Y6WO12 [R-3, No. 148], uniaxially strained by +2.4% along [0001], zero transverse strain by rMGGAC -> theoretical energy gap 3.85 eV
NaSr4B3N6 [Im-3m, No. 229] by r2SCAN -> atomic volume 15.3 Å³/atom; vs experimental value: volume 15.48 Å³/atom (diffraction)
KZnAs [P4/nmm, No. 129] by N12 -> atomic volume 23.9 Å³/atom; vs experimental value: KZnAs (P63/mmc): volume 26.43 Å³/atom (diffraction)
RbCdAs [P4/nmm] by PBEsol -> calculated density 5.265 g/cm^3, mean nearest-neighbour (NN) spacing 3.022 angstrom, a-axis lattice constant 4.578 angstrom, cell parameter along the c axis 8.211 angstrom, average nearest-neighbor distance at the 9-coordinate Rb site 3.584 angstrom
ordered PbSe1.5S0.5 [Pm, No. 6] by PET-OMat-S (machine-learned potential) -> incompressibility 33 GPa
AgCuIn4 [P4/mmm] by vdW-DF2 -> average DOS within approximately ±0.4 eV of the Fermi level 0.475 states/eV per atom
magnesium orthogermanate (Mg2GeO4) [P-3m1, No. 164] by r²SCAN-L -> atomic volume 10.9 Å³/atom; vs experimental value: Mg2GeO4 (Fd-3m): volume 10.01 Å³/atom (diffraction)
Ag2Ga2STe3 [C2], at 3 GPa by WC -> atomic volume 26.0 Å³/atom
ordered Hg0.375Cd0.625S [R3m, No. 160] by PBEsol (remark: doubtful: the gap is so narrow that the bands may be inverted) -> conduction-band effective mass 0.04 mₑ
BaGa3In [I4mm, No. 107], cell parameters taken from BaGa3Al by HISS -> average DOS within approximately ±0.2 eV of the Fermi level 0.209 states/eV per atom
ordered Ba2Si0.5Ge0.5O4 [Pmn21, No. 31] by r2SCAN -> wavenumber of the lowest-lying optical phonon at the Brillouin zone centre (negative if imaginary) 33.12 cm⁻¹
ordered MgMnSe0.5Te1.5 [P-4m2, No. 115], cell parameters taken from Mg2Zn2SeTe3 by r²SCAN+rVV10 -> max. atomic spin moment m_s 4.474 μ_B